DFT results

| formula | space group | system | theory | V/N [Å³/atom] | experiment |
|---|---|---|---|---|---|
| zinc blende indium(III) nitride | - | biaxial ε∥ = -1.2%, (001) plane | vdW-DF3-opt1 | 15.4 | unstrained InN (P63mc): volume 15.39 Å³/atom (diffraction) |
| MgGeSnS3 | P3m1 | - | DFT (r2SCAN) | 20.8 | - |
| Y-Li-Cu compound Y3LiCu2 | P4/mmm | - | HSE12 | 22.8 | - |
| sodium tetrahydrogallate | F-43m | - | HISS | 13.6 | NaGaH4 (Cmcm): volume 13.32 Å³/atom (diffraction) |
| CdY2ScC | P4/mmm | - | hybrid DFT (HSE06) | 22.3 | - |
| AlBN2 | R3m | -0.8% strain applied along the [0001] axis | DFT (r2SCAN) | 8.2 | - |
| iodine trifluoride | Cmc21 | - | HSE06+D3(BJ) | 18.1 | - |
| K2CdGeS4 | C2 | - | DFT (r2SCAN) | 27.0 | - |
| Fr2AgYBr2Cl4 | I4/mmm | - | optB86b-vdW | 32.0 | - |
| Be3ZnS3Se | R3m | - | DFT-PBEsol | 16.1 | - |
| TaPO5 | P4/nmm | - | hybrid DFT (HSE06) | 11.9 | TaPO5 (P21/c): volume 14.08 Å³/atom (diffraction) |
| Pd-Ga compound Pd3Ga | Pm-3m | - | DFT-PBEsol | 14.4 | - |